Q: What does GFN1-xTB (tight binding) give for GeSi5N8 in I-4 (at 12 GPa)?
A: The mean atomic volume is 10.1 Å^3/atom.

Task: estimate the DFT (PBEsol) result for AsNa in P2<sub>1</sub>2<sub>1</sub>2<sub>1</sub>, no. 19 (at 3 GPa).
Answer: mean atomic volume 21.8 Å^3/atom

Q: What does MACE-MPA-0 (machine-learned potential) give for Ge<sub>3</sub>Pb<sub>3</sub>Sn<sub>2</sub> in P3m1, no. 156?
A: The C44 is 3.90 GPa, the Poisson's ratio (Voigt–Reuss–Hill average) is 0.422, the longitudinal wave velocity of the polycrystalline aggregate is 2.394 km/s, the v<sub>t</sub> (polycrystal) is 0.880 km/s and the θ<sub>D</sub>^el is 92.49 K.

When unstrained SrBiO3 (P21/c) is measured, the volume is 15.38 Å³/atom (diffraction).
Q: What does DFT (PBEsol) give for SrBiO3 in P21/c (+4.5% biaxial strain in the (001) plane)?
A: The mean atomic volume is 16.3 Å^3/atom.